| Crystal | Symmetry | Functional | Enthalpy of formation [eV/atom] | experiment |
|---|---|---|---|---|
| Sc4 Si1 Te3 | #13 | r²SCAN | -1.2 | - |
| La1 Mo5 O8 | #14 | GGA-PBEsol | -2.1 | - |
| Bi3AsSe3 | P21/m | r²SCAN | -0.3 | - |
| Nb2Ni3Ga | P63/mmc | r²SCAN | -0.3 | - |
| Na5 Pd2 Tl5 | #166 | r²SCAN | -0.2 | - |
| rock-salt SnAs | Fm-3m | r²SCAN | 0.0 | - |
| O9 Sn1 V3 | #2 | r²SCAN+U | -2.2 | - |
| α-MnMoO4 | C2/m | HSE | -2.0 | formation enthalpy = -284.8 kcal/mol (298 K, solution calorimetry) |
| Nd2O3 | P-3m1 | HSE | -3.4 | formation enthalpy = -3.748 eV/atom (hexagonal, 298 K) |
| Ag1 Cd1 Ga1 Te3 | #8 | r²SCAN | -0.4 | - |
| Bi3 S6 Sc1 | #11 | HSE | -0.8 | - |
| Ga2 Ru1 | #70 | r²SCAN+rVV10 | -0.5 | formation enthalpy = -123 kJ/mol (powder, high-temperature direct synthesis calorimetry) |
| Cd1 Pb2 Sb2 | #166 | r²SCAN+rVV10 | 0.1 | - |
| Ag1 Ir1 Nd2 | #11 | r²SCAN | -0.6 | - |
| Co4MnS8 | F-43m | r²SCAN | -0.5 | - |
| La4OsSi | P21/m | r²SCAN | -0.4 | - |
| Sc5Ga2Bi | I4/mcm | r²SCAN | -0.6 | - |
| N1 O6 Ta3 | #8 | r²SCAN+rVV10 | -2.8 | - |
| Mg2 S3 Zn1 | #36 | r²SCAN+rVV10 | -1.4 | - |
| Al1 As1 Cd1 Se1 | #160 | r²SCAN | -0.7 | - |
| In2 O3 | #62 | r²SCAN+rVV10 | -1.7 | In2 O3 (Ia-3): formation enthalpy = -925.8 kJ/mol, or -1.919 eV/atom (298 K, Kubaschewski thermochemical tables) |
| K2NiF4-type Ba2PbO4 | - | B3LYP | -2.1 | - |
| K3 Na1 O8 Ru2 | #15 | r²SCAN | -1.5 | - |
| Se4 Sn1 Zr1 | #44 | r²SCAN+rVV10 | -0.9 | - |
| YbHg2 | P6/mmm | OFR2 | -0.5 | - |
| zircon-type SmVO4 | - | r²SCAN | -3.3 | - |
| Ti2Cu | I4/mmm | r²SCAN | -0.1 | formation enthalpy = -24.6 kJ/mol (calorimetry) |
| Cd1 Mg6 O8 Zn1 | #123 | r²SCAN | -2.5 | - |
| Li1 N1 | #71 | MS2 | -0.3 | - |
| B2 Ba1 Ir2 | #139 | r²SCAN | -0.6 | - |
| O2 Ti5 | #15 | r²SCAN+rVV10 | -1.8 | - |
| alpha-LiBi | - | r²SCAN+rVV10 | -0.4 | - |